Calculations on layered lithium chromium oxide (space group R3̄m, No. 166) (-0.8% uniaxial strain along [0001]) with rigid-ion Morse (force field) (remark: not the ground state) yield an elastic strain energy of 0.297 meV per atom and a uniaxial stress (tension positive) of -1.351 GPa.
Calculations on cubic perovskite NbCaO₃ with DFT (PBEsol) yield a calculated band-gap energy of 0.00 eV.
Calculations on MoWNbTe₆ (space group Cm, No. 8) with optB88-vdW (remark: doubtful: it includes the strain energy of another functional's geometry) yield an E_form of -0.16 eV per atom.
With vdW-DF3-opt1, we obtain for C₆H₁₀INPbS₂ (space group P1̄, No. 2) a directional harmonic mean hole mass ⟨1/m_h*⟩⁻¹ of 2.164 m_0.
With r2SCAN meta-GGA, we obtain for TaNbRuCo3 (space group R3m) (remark: doubtful) a net spin moment of 0.83 μ_B/atom.
With HSE06+D3(BJ), we obtain for C₆H₈N₂ (space group P2₁/c, No. 14) (at 4.5 GPa) a calculated band-gap energy of 3.65 eV.
With rVV10, we obtain for tribromofluoromethane (space group Pnma, No. 62) (at 6 GPa) (remark: doubtful) a directional harmonic mean hole mass ⟨1/m_h*⟩⁻¹ of 1.419 m_0.
Calculations on Nb3Cr3Ge2 (space group R32) with r2SCAN meta-GGA yield an average volume per atom of 14.4 Å³ per atom.
Calculations on orthorhombic AgCNS (+1% biaxial strain in the (001) plane) with DFT (PBEsol) yield an average volume per atom of 19.8 Å³ per atom. Experimentally, unstrained AgCNS (Pnnm) has a volume of 20.16 Å³/atom (diffraction).
With HSE06 hybrid DFT, we obtain for Ti₄Bi₂NaCsO₁₂ (space group Amm2, No. 38) (-1% biaxial strain in the (001) plane) a cell parameter a of 7.536 Å, a lattice parameter b of 7.463 Å, a cell parameter along the c axis of 9.969 Å, a calculated density of 5.671 g/cm^3, a mean nearest-neighbour (NN) spacing of 1.956 Å and a minimum distance from Na to its nearest neighbors of 2.450 Å.
Calculations on Pd₅Ba (space group P6/mmm, No. 191) with r2SCAN meta-GGA yield a density of states N(E) averaged over approximately E_F ± 0.2 eV of 0.903 states/eV per atom.
With r2SCAN meta-GGA, we obtain for ZnCd₂SSe₂ (space group Cmc2₁, No. 36) a conduction-band effective mass of 0.13 m_0.
Calculations on 3R beta-CuCNS with AM05 yield an E_form of 0.21 eV per atom.
With r2SCAN meta-GGA, we obtain for antiperovskite Ba3SnO (space group Pm-3m) (+1.5% uniaxial strain along [001]) an average volume per atom of 32.9 Å³ per atom. Experimentally, unstrained Ba3SnO (Pm-3m) has a volume of 32.34 Å³/atom (diffraction).
Calculations on BiLi (space group Pm3̄m, No. 221) with r2SCAN meta-GGA yield an E_form of -0.40 eV per atom.
With DFT (PBEsol), we obtain for CdMoHf₂ (space group P4/mmm, No. 123) a softest optical mode frequency at q = 0 (negative if unstable) of 85.56 cm-1.
Calculations on Cd5S4Se (space group I4/m) (-2% uniaxial strain along [001]) with r2SCAN meta-GGA yield a cell parameter a of 8.757 Å, a cell parameter along the c axis of 5.402 Å, a calculated density of 6.167 g/cm^3, a mean nearest-neighbour (NN) spacing of 2.701 Å, a minimum distance from S to its nearest neighbors of 2.701 Å and a d_max from S to its first coordination shell of 2.782 Å.
With DFT (PBEsol), we obtain for magnesium orthogermanate (space group C2/m, No. 12) (on the lattice of Mg2SnO4) (remark: doubtful: a control may not isolate what it is meant to, or may not be quite as described) a directional harmonic mean hole mass ⟨1/m_h*⟩⁻¹ of 2.528 m_0 and a median photon energy hν for optical transitions of 9.413 eV.
Calculations on AuAg₇ (space group C2/m, No. 12) (on the lattice of Ag7Cu) with r2SCAN meta-GGA yield an incompressibility of 138 GPa.
Calculations on Ga₁₂AuPtSr₂ (space group I4/mmm, No. 139) (+3% biaxial strain in the (100) plane) with HSE06 hybrid DFT yield a calculated band-gap energy of 0.00 eV.
Calculations on AgCo₄Ti₅ (space group P4/mmm, No. 123) with EAM (force field) (remark: doubtful: it relaxed to a cell whose proportions differ from the given one's by over 8%; without LO-TO splitting) yield a highest optical phonon frequency at Γ of 296 cm-1.
Calculations on UMn2Ge2 (space group I4/mmm) (+1.2% biaxial strain in the (001) plane) with DFT (PBEsol) yield an average volume per atom of 16.0 Å³ per atom. In the lab, unstrained UMn2Ge2 (I4/mmm) shows a volume of 17.12 Å³/atom (diffraction).
Calculations on MgZr3Ir2NiZn2 (space group Amm2) with AM05 yield a density of states N(E) averaged over approximately E_F ± 0.2 eV of 0.690 states/eV per atom.
With MS-B86bl, we obtain for orthorhombic tridymite (silicon dioxide) (space group C222₁, No. 20) (+1% uniaxial strain along [100]) an average volume per atom of 16.2 Å³ per atom. When unstrained SiO2 (C2221) is measured, the volume is 15.08 Å³/atom (diffraction).